Calculated properties

When stannous sulfide (SnS) in P21/m, monoclinic is calculated with DFT (LDA), the Voigt–Reuss–Hill shear modulus is 20.74 GPa, the Young's modulus (Voigt–Reuss–Hill average) is 54.91 GPa and the ν (Hill average) is 0.324. Experimentally, SnS (Pnma) has a shear modulus of 23.1 GPa (at room temperature, from the speeds of sound, on a sintered polycrystal), a Young's modulus of 39.6 GPa (ultrasonic pulse echo) and a Poisson's ratio of 0.251 (polycrystal, 97% dense, ultrasonic longitudinal and transverse speeds). We ran MACE-MPA-0 (machine-learned potential) on MnIr2Ga in Fm-3m and found that its Voigt–Reuss–Hill shear modulus is 67.41 GPa, its Young's modulus (Voigt–Reuss–Hill average) is 184.7 GPa, its c11 is 268.4 GPa, its c12 is 221.0 GPa, its c44 is 131.3 GPa and its ν (Hill average) is 0.370. When Ga6N4PAs in P3m1 is calculated with SevenNet-0 (machine-learned potential) (remark: doubtful: it relaxed to a cell whose proportions differ from the given one's by over 8%), the Voigt–Reuss–Hill shear modulus is 35.08 GPa, the Young's modulus (Voigt–Reuss–Hill average) is 95.04 GPa, the c11 is 147.4 GPa, the c12 is 71.16 GPa, the c13 is 96.68 GPa and the c33 is 172.2 GPa. We ran DFT-PBEsol on Ag2AlGaSe6Zn2 in P1, triclinic and found that its Voigt–Reuss–Hill shear modulus is 21.56 GPa, its Young's modulus (Voigt–Reuss–Hill average) is 57.94 GPa, its ν (Hill average) is 0.344, its isotropic aggregate VP is 4.100 km s⁻¹ and its transverse wave speed cT in a polycrystalline solid is 2.002 km s⁻¹. When TiAlCo2 in P4/mmm is calculated with SevenNet-l3i5 (machine-learned potential), the Voigt–Reuss–Hill shear modulus is 58.67 GPa, the Young's modulus (Voigt–Reuss–Hill average) is 159.8 GPa, the c11 is 272.7 GPa, the c12 is 131.9 GPa, the c13 is 170.5 GPa and the c33 is 239.1 GPa. When Ca2Pd2GaSn3 in Cm is calculated with PET-OMat-S (machine-learned potential), the Voigt–Reuss–Hill shear modulus is 23.42 GPa, the Young's modulus (Voigt–Reuss–Hill average) is 61.63 GPa, the ν (Hill average) is 0.316, the isotropic aggregate VP is 3.638 km s⁻¹, the transverse wave speed cT in a polycrystalline solid is 1.887 km s⁻¹ and the elastic Debye temperature θD is 222.1 K. We ran vdW-DF2 on OPt3Zr in Pm-3m, cubic (constrained to the Ti3ZrO lattice) and found that its Voigt–Reuss–Hill shear modulus is 35.88 GPa, its Young's modulus (Voigt–Reuss–Hill average) is 101.8 GPa, its c11 is 352.2 GPa, its c12 is 137.9 GPa, its c44 is 13.52 GPa and its ν (Hill average) is 0.419. When ordered CdS0.25Te0.75 in R3m, rhombohedral is calculated with DFT-r2SCAN, the Voigt–Reuss–Hill shear modulus is 14.54 GPa, the Young's modulus (Voigt–Reuss–Hill average) is 39.26 GPa, the c11 is 67.15 GPa, the c12 is 33.19 GPa and the c13 is 30.06 GPa. When AgLi2Sc in Fm-3m, cubic is calculated with SevenNet-l3i5 (machine-learned potential), the Voigt–Reuss–Hill shear modulus is 7.66 GPa, the Young's modulus (Voigt–Reuss–Hill average) is 21.74 GPa, the c11 is 45.30 GPa, the c12 is 44.67 GPa, the c44 is 24.04 GPa and the ν (Hill average) is 0.419. When As4Ga3In4Sb3 in R3m, rhombohedral is calculated with MACE-MPA-0 (machine-learned potential), the Voigt–Reuss–Hill shear modulus is 22.01 GPa, the Young's modulus (Voigt–Reuss–Hill average) is 57.31 GPa, the c11 is 84.19 GPa, the c12 is 33.35 GPa, the c13 is 26.99 GPa and the c33 is 90.71 GPa. We ran PET-OMat-S+D3(BJ) (machine-learned potential) on BiAgSe2 in P-421m and found that its Voigt–Reuss–Hill shear modulus is 18.41 GPa, its Young's modulus (Voigt–Reuss–Hill average) is 48.31 GPa, its c11 is 64.88 GPa, its c12 is 44.37 GPa, its c13 is 31.72 GPa and its c33 is 49.64 GPa. When FeGaMn6O2 in Fm-3m, cubic is calculated with PET-OMat-S (machine-learned potential), the Voigt–Reuss–Hill shear modulus is 35.43 GPa, the Young's modulus (Voigt–Reuss–Hill average) is 90.14 GPa, the c11 is 101.7 GPa, the c12 is 47.98 GPa, the c44 is 42.67 GPa and the ν (Hill average) is 0.272. We ran DFT-PBEsol on Au2Se2SiTe2Zn in C2, monoclinic and found that its Voigt–Reuss–Hill shear modulus is 14.30 GPa, its Young's modulus (Voigt–Reuss–Hill average) is 38.32 GPa, its ν (Hill average) is 0.339, its isotropic aggregate VP is 2.850 km s⁻¹ and its transverse wave speed cT in a polycrystalline solid is 1.405 km s⁻¹. We ran PET-OMat-S (machine-learned potential) on PbFCl-type zirconium oxide sulfide and found that its Voigt–Reuss–Hill shear modulus is 79.58 GPa, its Young's modulus (Voigt–Reuss–Hill average) is 205.1 GPa, its c11 is 254.5 GPa, its c12 is 121.7 GPa, its c13 is 110.3 GPa and its c33 is 259.7 GPa. We ran PET-OMat-S (machine-learned potential) on AlGaNi3V in P4mm, tetragonal and found that its Voigt–Reuss–Hill shear modulus is 62.08 GPa, its Young's modulus (Voigt–Reuss–Hill average) is 166.1 GPa, its ν (Hill average) is 0.338, its isotropic aggregate VP is 5.852 km s⁻¹, its transverse wave speed cT in a polycrystalline solid is 2.896 km s⁻¹ and its elastic Debye temperature θD is 421.5 K. When Lu2SeSi in R-3m, rhombohedral is calculated with PET-OMat-S (machine-learned potential), the Voigt–Reuss–Hill shear modulus is 43.43 GPa, the Young's modulus (Voigt–Reuss–Hill average) is 107.6 GPa, the c11 is 113.8 GPa, the c12 is 40.72 GPa, the c13 is 44.95 GPa and the c33 is 131.3 GPa. When CsGaHg2Te4 in I222, orthorhombic is calculated with DFT-r2SCAN, the Voigt–Reuss–Hill shear modulus is 7.17 GPa, the Young's modulus (Voigt–Reuss–Hill average) is 18.09 GPa, the ν (Hill average) is 0.262, the isotropic aggregate VP is 1.962 km s⁻¹ and the transverse wave speed cT in a polycrystalline solid is 1.114 km s⁻¹. When MgRhSi2 in P21/m, monoclinic is calculated with PET-OMat-S (machine-learned potential), the Voigt–Reuss–Hill shear modulus is 30.74 GPa, the Young's modulus (Voigt–Reuss–Hill average) is 84.37 GPa, the ν (Hill average) is 0.372, the isotropic aggregate VP is 5.696 km s⁻¹, the transverse wave speed cT in a polycrystalline solid is 2.567 km s⁻¹ and the elastic Debye temperature θD is 339.8 K. We ran PET-OMat-S (machine-learned potential) on AlFe3Mn2S8 in R-3m, rhombohedral and found that its Voigt–Reuss–Hill shear modulus is 31.58 GPa, its Young's modulus (Voigt–Reuss–Hill average) is 83.43 GPa, its c11 is 117.0 GPa, its c12 is 59.83 GPa, its c13 is 52.48 GPa and its c33 is 136.0 GPa. We ran MACE-MPA-0 (machine-learned potential) on FeIn4Mn4Ni4Ru3 in P-43m, cubic and found that its Voigt–Reuss–Hill shear modulus is 43.52 GPa, its Young's modulus (Voigt–Reuss–Hill average) is 118.2 GPa, its c11 is 161.7 GPa, its c12 is 126.5 GPa, its c44 is 78.50 GPa and its ν (Hill average) is 0.357. We ran PET-OMAD-S (machine-learned potential) on Ga3Pd2RhSc3 in P-62m, hexagonal and found that its Voigt–Reuss–Hill shear modulus is 43.39 GPa, its Young's modulus (Voigt–Reuss–Hill average) is 115.4 GPa, its c11 is 189.1 GPa, its c12 is 95.23 GPa, its c13 is 95.30 GPa and its c33 is 112.1 GPa. When Ag2BiIn4S4Sb in C222, orthorhombic is calculated with PET-MAD-S 1.6+D3(BJ) (machine-learned potential), the Voigt–Reuss–Hill shear modulus is 11.58 GPa, the Young's modulus (Voigt–Reuss–Hill average) is 32.27 GPa, the ν (Hill average) is 0.394, the isotropic aggregate VP is 3.417 km s⁻¹, the transverse wave speed cT in a polycrystalline solid is 1.431 km s⁻¹ and the elastic Debye temperature θD is 159.2 K. When Al3FeRh2 in P4/mmm, tetragonal is calculated with DFT-r2SCAN, the Voigt–Reuss–Hill shear modulus is 130.7 GPa, the Young's modulus (Voigt–Reuss–Hill average) is 325.0 GPa, the c11 is 377.4 GPa, the c12 is 122.0 GPa, the c13 is 130.5 GPa and the c33 is 377.9 GPa. When NO2 in P-1 (at 4.5 GPa) is calculated with r²SCAN+D3(BJ), the Voigt–Reuss–Hill shear modulus is 13.02 GPa, the Young's modulus (Voigt–Reuss–Hill average) is 35.18 GPa and the ν (Hill average) is 0.351.